First-principles data

When InBi (indium monobismuthide) [P-6m2, No. 187] (+2% uniaxial strain along [0001]) is calculated with PET-OMAD-S (machine-learned potential) (remark: doubtful: it relaxed to a cell whose proportions differ from the given one's by over 8%), the volume is 28.5 Å³/atom. In experiments on unstrained InBi (P4/nmm), the volume is 29.88 Å³/atom (diffraction).